Simulation summary

With r²SCAN+D3(BJ)-ATM, we obtain for Bi2 Ge1 In4 S1 in I-42m a volume of 32.6 Å³ per atom.
Calculations on Al2 Cu1 Ir1 in P4/mmm with GGA-PBEsol yield a heat of formation of -0.58 eV/atom.
With GGA-PBEsol, we obtain for Ga2 Ge1 Pd2 in P-3m1 a N(E) within ~0.2 eV of EF of 0.286 states/eV per atom, a shear modulus (VRH average) of 37.61 GPa, a polycrystalline Young's modulus (Hill) of 102.6 GPa, an elastic stiffness constant C11 of 169.9 GPa, an elastic stiffness constant C12 of 98.82 GPa and an elastic stiffness constant C13 of 97.50 GPa.
Calculations on Mg1 Te3 Zn2 in Cmc21 with GW (G₀W₀@r²SCAN) yield a computed band gap of 3.14 eV.
Calculations on K3 Rb1 Se4 Zn2 in Cm with DFT-LDA yield a volume of 28.0 Å³ per atom.
Calculations on Al1 As1 Ga2 P2 in P-3m1 (under 1.5 GPa) with r2SCAN meta-GGA (remark: without LO-TO splitting) yield a maximum zone-center phonon frequency (no LO-TO splitting) of 290 cm^-1.
Calculations on Al4 As1 In2 P5 in P3m1 with r2SCAN meta-GGA yield a computed direct gap Eg,dir of 2.023 eV.
With optB86b-vdW, we obtain for Zr2TiSe4Te2 in C2/m (remark: doubtful: it includes the strain energy of another functional's geometry) a heat of formation of -1.12 eV/atom.
With HSE06 hybrid DFT, we obtain for Mg2Cd3S5 in R3m a computed direct gap Eg,dir of 2.715 eV.
With DFT-LDA, we obtain for Cd2 In2 O5 in R3m (remark: doubtful: it includes the strain energy of another functional's geometry) a heat of formation of -1.56 eV/atom.
Calculations on S1 Se1 Zn2 in I-42d (biaxially strained by +0.5% in the (110) plane) with r²SCAN-L yield a volume of 21.3 Å³ per atom.
Experiment gives RuO2 (P42/mnm) a volume of 10.45 Å³/atom (diffraction). Calculations on RuO2 in P42/mnm with PET-OMat-S (machine-learned potential) yield a volume of 10.6 Å³ per atom.